At the DFT-PBE level, SnCs2ClI5 (space group I4mm) (remark: doubtful) shows a hole mass (harmonic mean over directions) of 0.974 m_e.

According to GW (G₀W₀@PBE), ordered Si0.25Ge0.75C (space group P-43m) ((111) biaxial strain, ε = +3%) has a calculated smallest direct gap of 2.167 eV.

At the DFT-PBE level, Ni2CoRuSi8 (space group P2/m) ((001) biaxial strain, ε = -4.5%) shows a lattice constant a of 7.038 Å, a lattice constant b of 3.655 Å, a lattice constant c of 6.462 Å, a density of 5.286 g/cm³, a mean distance to the nearest neighbour of 2.312 Å and a shortest distance from Si to its first shell of neighbours of 2.292 Å.

At the DFT-PBE level, Ni3Al4 (space group C2/m) (-0.8% uniaxial strain along [100]) shows a density of states within about 0.2 eV of the Fermi level of 0.490 states/eV per atom.

According to PW91, TiWO4 (space group Cmmm) has a density of states within about 0.2 eV of the Fermi level of 0.628 states/eV per atom.

Experiment gives BiI3 (R-3) a smallest direct gap of 1.96 eV (single crystal, spectroscopic ellipsometry). According to GLLB-SC, bismuth(III) iodide (BiI3) (space group P-31m) has a calculated smallest direct gap of 3.563 eV.

At the DFT-PBE level, a two-dimensional structure of ordered WS1.5Se0.5 (under an in-plane biaxial strain of -1%) shows a hole mass (harmonic mean over directions) of 0.444 m_e, an energy relative to the unstrained cell of 3.429 meV/atom and a mean in-plane stress, positive in tension of -1.741 N/m.

At the DFT-HSE06 level, ScGaAlN3 (space group I4mm) shows a calculated band gap of 2.0 eV.

At the DFT (LDA) level, Mo3NbS8 (space group Imm2) (-0.8% [100] uniaxial strain) shows an energy relative to the unstrained cell of 0.775 meV/atom and a uniaxial stress, positive in tension of -1.761 GPa.

At the AM05 level, In3GaAlP5 (space group Imm2) shows a hole mass (harmonic mean over directions) of 0.203 m_e.

According to DFT-PBEsol, AlTlPAs (space group P3m1) has a lowest optical phonon at the zone centre (negative if imaginary) of 47.74 cm⁻¹.

Experiment gives Mg3Bi2 (P-3m1) a shear modulus of 13.4 GPa (resonant ultrasound spectroscopy) and a Young's modulus of 36 GPa (by resonant ultrasound spectroscopy). According to DFT-PBEsol, α-trimagnesium dibismuthide (space group P-3m1) (remark: doubtful) has a shear modulus (Hill average) of 16.05 GPa, a Young's modulus (Hill average) of 42.36 GPa, an elastic constant C11 of 62.47 GPa, an elastic constant C12 of 33.85 GPa, an elastic constant C13 of 21.94 GPa and an elastic constant C33 of 72.33 GPa.